First-principles data

crystal; symmetry; system; method; result; observed
Cd3 S2 Se4 Zn3; Pm, #6; under biaxial strain of -0.8% in the (001) plane; DFT (PBEsol); "orientationally averaged effective hole mass (harmonic average) 0.255 m_0; energy difference ΔE with respect to the unstrained lattice 1.209 meV atom⁻¹; mean in-plane stress (negative in compression) -0.858 GPa"; -
C10H12N2O8S2; P-1; at 2 GPa; r²SCAN+D3(BJ); V/N 9.2 Å³/atom; C10H12N2O8S2 (P-1) at ambient pressure: volume 10.53 Å³/atom (diffraction)
AsSb2Te4; R-3m; -; BEEF-vdW; "density of states within about 0.2 eV of the Fermi energy 0.557 states/eV per atom; C11 33.17 GPa; C12 48.69 GPa; C13 16.17 GPa; C33 23.63 GPa; C44 1.50 GPa"; -
Ba1 K1 La1 S3; Cmcm, #63; constrained to the BaLaAgS3 lattice; B3LYP; calculated energy band gap 2.69 eV; -